{"compound": "NiAsP", "space_group": "Cc", "method": "DFT-r2SCAN", "cell volume per atom [A^3/atom]": 16.2}
{"compound": "Na3AlTe3", "space_group": "P2_1/c", "method": "r2SCAN+rVV10", "cell volume per atom [A^3/atom]": 30.6, "experimental value": "volume = 31.50 Å³/atom (diffraction)"}
{"compound": "Hf2Ge2TeSe", "space_group": "P4mm", "method": "r2SCAN+rVV10", "cell volume per atom [A^3/atom]": 20.6}
{"compound": "Mg4Te3S", "space_group": "Pmm2", "method": "r2SCAN+rVV10", "cell volume per atom [A^3/atom]": 30.3}
{"compound": "RbAg2Se2", "space_group": "Cm", "method": "DFT-r2SCAN", "cell volume per atom [A^3/atom]": 28.4}
{"compound": "HgZn6O7", "space_group": "R3", "method": "r2SCAN+rVV10", "cell volume per atom [A^3/atom]": 12.3}
{"compound": "TiW4C5", "space_group": "P6_3/mmc", "method": "DFT-r2SCAN", "cell volume per atom [A^3/atom]": 10.3}
{"compound": "Si4B2O11", "space_group": "C2/m", "method": "r2SCAN+rVV10", "cell volume per atom [A^3/atom]": 19.0}